Crystal  Symmetry  System  Theory  Remark  Calculated band-gap energy [eV]  experiment
HfVB4  No. 71  -  DFT (PBEsol)  -  0.00  -
Ni2CuSn(100) slab  No. 40  4.3 Å film  RPBE  -  0.00  -
Tl2Al2SSe3  No. 156  -  PBE+D3(BJ)  -  0.46  -
corundum-type In2O3  R-3c  -  HSE06@PBE  -  2.41  optical gap = 3.7 eV (corundum (α))
Sc2InGaO6(10-10) slab  No. 164  5.8 Å film  hybrid DFT (HSE06)  -  2.84  -
cubic perovskite LiBaH3  -  -  DFT (LDA)  -  2.13  -
MgCd3O4  No. 8  -  DFT (PBE)  -  0.36  -
ZrSiC2  No. 186  -  PBE0@PBE  -  2.21  -
Si2GeSn  No. 156  -  hybrid DFT (HSE06)  -  0.16  -
TaNiAl2(100) slab  No. 119  3.7 Å film  DFT (PBE)  -  0.00  -
β-PtI2(010) slab  No. 14  8.5 Å film  hybrid DFT (HSE06)  doubtful: the step to a band edge, which was taken from another method's bands, may not hold here  0.81  -
Ag2Se(100) slab  No. 63  9.2 Å film  HSE06@PBE  -  2.12  bulk Ag2Se (β, orthorhombic, P212121): band gap = 0.15 eV (bulk)
diamond cubic Si  Fd-3m  (001) surface, 8.2 Å film, hydrogen-capped  hybrid DFT (HSE06)  -  2.18  bulk Si (diamond, Fd-3m): band gap = 1.12 eV (300 K)
chalcopyrite MgSnAs2  -  -  HSE06@PBE  -  1.16  -
hcp Cu(10-11) slab  -  7.9 Å film  DFT (PBEsol)  -  0.00  bulk Cu (Fm-3m): band gap = 0 eV (a metal, no gap)
SnGe3S2Se2  No. 6  two-dimensional structure, 1 layer  HSE06@PBE  -  1.85  -
YSc4N5(100) slab  No. 12  9.4 Å film  rev-vdW-DF2  -  0.60  -
GaAlSb2(11-20) slab  No. 160  6.5 Å film  DFT (PBEsol)  -  0.00  -
GaAl3PAs3  Amm2  -  GW (G₀W₀@PBE)  -  1.83  -
wurtzite GaN  -  -  DFT (PBEsol)  -  1.90  band gap = 3.39 eV (2H, direct)
Li2PdH4(101) slab  No. 139  14.7 Å film  hybrid DFT (HSE06)  -  2.74  -
WMo2VO8  No. 8  -  rVV10  -  0.00  -
LiSi2N3(110) slab  No. 36  9.2 Å film  HSE06@PBE  -  4.94  bulk LiSi2N3 (Cmc21): optical gap = 6.4 eV (the energy of exciton creation, at an unstated temperature, by diffuse reflectance)
VCr2AlO6  No. 146  -  HSEsol  not the ground state  3.09  -
BaAgAs  P63/mmc  (11-20) surface, 6.8 Å film  hybrid DFT (HSE06)  -  0.51  -
GeSnO4  No. 14  -  HSE06@PBE  -  2.47  -
Pd2Si  No. 189  -  RPBE  -  0.00  band gap = 0 eV (a metal, no gap)
N-phase NaNbO3  -  -  HSE06@PBE  -  4.69  NaNbO3 (Pbcm): band gap = 3.26 eV
SrMgSnZrO6  No. 82  -  HSE03  -  4.66  -
HfTiO4  No. 11  -  HSEsol  -  4.81  HfTiO4 (orthorhombic, Pbcn): optical gap = 3.42 eV (film, as deposited, indirect allowed transition, XPS Hf:Ti 0.48:0.52, optical absorption)
LiCdPtSn  F-43m  -  DFT (r2SCAN)  -  0.00  -
BaGa3Sn2  P-3m1  -  rVV10  -  0.00  -